[DFT (PBEsol)] Ti5GeSb3 [#193]: volume per atom = 17.4 Å^3/atom
[r2SCAN+rVV10] BeSr2As2 [#72]: volume per atom = 24.8 Å^3/atom
[r2SCAN+rVV10] Ag2Te [P1]: volume per atom = 23.5 Å^3/atom [lab value: Ag2Te (P21/c): volume = 22.61 Å³/atom (diffraction)]
[r2SCAN meta-GGA] Hf8RbN9 [#164]: volume per atom = 12.5 Å^3/atom
[r2SCAN meta-GGA] Zr6PaGdO16 [#1]: volume per atom = 12.4 Å^3/atom
[r2SCAN meta-GGA] TiPbAg3LiO6 [#5]: volume per atom = 13.5 Å^3/atom
[HSE06 hybrid DFT] SrTa2O6 [Fm-3m]: volume per atom = 13.7 Å^3/atom [lab value: SrTa2O6 (Pnma): volume = 13.12 Å³/atom (diffraction)]
[r2SCAN meta-GGA] CoMn2Ge [#44]: volume per atom = 13.1 Å^3/atom